rhombohedral sodium tantalum niobium oxide Na<sub>2</sub>TaNbO<sub>6</sub> [R3] was studied in GGA-PBE, where its calculated band gap equals 2.58 eV. rhombohedral titanium tin telluride TiSn<sub>3</sub>Te<sub>8</sub> [R-3m] was studied in GGA-PBEsol, where its density of states within about 0.4 eV of the Fermi level equals 0.645 states/eV per atom. orthorhombic ScNbSn<sub>4</sub> intermetallic [F222] was studied in PET-OMAD-S (machine-learned potential), where its shear modulus (Hill average) equals 49.30 GPa and its Young's modulus (Hill average) equals 125.3 GPa. Within r²SCAN, tetragonal In<sub>2</sub>PAs [P-4m2] (remark: without LO-TO splitting) is found to have a highest zone-center phonon frequency of 298 cm⁻¹. Within PW91, a 2D sheet of GeBi<sub>2</sub>Te<sub>4</sub> is found to have an electron affinity of 4.01 eV. A 2D sheet of SnSSe (in-plane uniaxial ε = +1.5%, ⊥ shortest lattice translation) was studied in HSE06@PBE, where its calculated band gap equals 1.58 eV. Within GFN1-xTB (tight binding), zinc-blende aluminium arsenide [F-43m] is found to have a volume of 21.7 Å³ per atom. Measurements on AlAs (F-43m) find a volume of 22.67 Å³/atom (diffraction). Within GGA-PBEsol, trigonal vanadium niobium nitride VNb<sub>2</sub>N<sub>3</sub> [P-3m1] (in the unit cell of TiNb<sub>2</sub>N<sub>3</sub>) is found to have a density of states within about 0.4 eV of the Fermi level of 0.669 states/eV per atom and a largest spin moment on one atom of 0.000 μB. Within GGA-PBE, tetragonal HfTa intermetallic [I4<sub>1</sub>/amd] is found to have a formation energy of 0.16 eV per atom. Within r²SCAN, MoAl2 [P4/mmm] (-0.75% biaxial strain in the (001) plane) is found to have a volume of 18.7 Å³ per atom. Within HSEsol, trigonal MgGeN<sub>2</sub> (magnesium germanium nitride) [P3m1] is found to have a calculated band gap of 1.37 eV. When MgGeN2 (Pna21) is measured, the band gap is 4.28 eV (film, optical transmittance). Within Tersoff (force field), hexagonal SiGe [P-6m2] (uniaxially strained by -1.6% along [11-20]) (remark: without LO-TO splitting) is found to have a highest zone-center phonon frequency of 518 cm⁻¹. Experiment gives Si0.5Ge0.5 (diamond-type random alloy, Fd-3m) a highest zone-centre phonon of 490 cm⁻¹ (film, 300 K, Raman scattering). V [Im-3m] was studied in GGA-PBEsol, where its density of states within about 0.2 eV of the Fermi level equals 1.714 states/eV per atom and its mean Fermi velocity equals 4.092 10⁵ m/s. Within GGA-PBEsol, YPtBi [F-43m] (+1.6% uniaxial strain along [001]) is found to have a density of 11.07 g/cm³, a mean distance to the nearest neighbour of 2.885 Å, a shortest distance from Pt to its first shell of neighbours of 2.885 Å, a longest distance from Pt to its first shell of neighbours of 2.885 Å and a mean transverse strain of -0.477 %. orthorhombic strontium hafnium titanium oxide Sr<sub>2</sub>HfTiO<sub>6</sub> [Pmm2] was studied in GGA-PBEsol, where its volume equals 12.9 Å³ per atom. Within r²SCAN, tetragonal zirconium titanium sulfide ZrTiS<sub>4</sub> [P-4m2] is found to have a volume of 19.6 Å³ per atom.